Computed values

When Pd2Si [Fm-3m] is calculated with HSE06 hybrid DFT, the cell volume per atom is 15.2 A^3/atom. When Pd2Si (P-62m) is measured, the volume is 13.94 Å³/atom (diffraction).
When Rb2CaCl2Br2 [I4/mmm, #139] is calculated with r2SCAN meta-GGA, the average ε_∞ is 2.525, the long-wavelength refractive index n_∞ averaged over polarisation directions is 1.589 and the refractive index difference n_e − n_o is 0.015.
When Hf3MoCN3 [Amm2] is calculated with DFT (PBEsol), the cell volume per atom is 11.2 A^3/atom.
We ran HSE06 hybrid DFT on Ag2Zn [I4/mmm, #139] (+2.4% biaxial strain in the (100) plane, other dimensions held) and found that its minimum optical phonon frequency ω_min at the Γ point (imaginary modes negative) is 77.00 1/cm.
We ran r2SCAN-L on CaSnF6 [Fm-3m] and found that its ΔE_f is -3.16 eV per atom.
When Li2GeSe3 [Imm2] is calculated with PET-MAD-S 1.6 (machine-learned potential) (remark: without LO-TO splitting), the highest phonon wavenumber at q = 0 (without LO–TO splitting) is 363 1/cm.
When InP [P-6m2, #187] is calculated with r2SCAN meta-GGA, the density is 5.610 g cm⁻³, the nearest-neighbor distance averaged over all atoms is 2.789 angstrom, the lattice parameter along the a axis is 3.822 angstrom, the length of lattice vector c is 3.412 angstrom and the closest interatomic contact involving indium is 2.789 angstrom. Measurements on InP (cubic -43m, F-43m) find a density of 4787 kg/m³, or 4.787 g/cm³.
We ran r2SCAN meta-GGA on SrCrF6 [R-3] and found that its minimum optical phonon frequency ω_min at the Γ point (imaginary modes negative) is 99.20 1/cm.
When Ti2Pt [I4/mmm, #139] is calculated with PET-OMat-S (machine-learned potential) (remark: without LO-TO splitting), the highest phonon wavenumber at q = 0 (without LO–TO splitting) is 309 1/cm.
When ZrAuIn [P-6m2, #187] is calculated with HSE06 hybrid DFT, the cell volume per atom is 20.3 A^3/atom.
We ran WC on NaZn2GaO4 [I-42m] and found that its cell volume per atom is 12.3 A^3/atom.
We ran r2SCAN meta-GGA on Cd2ZnSe3 [Cc, #9] (remark: doubtful) and found that its static dielectric constant ε_0 is 10.0.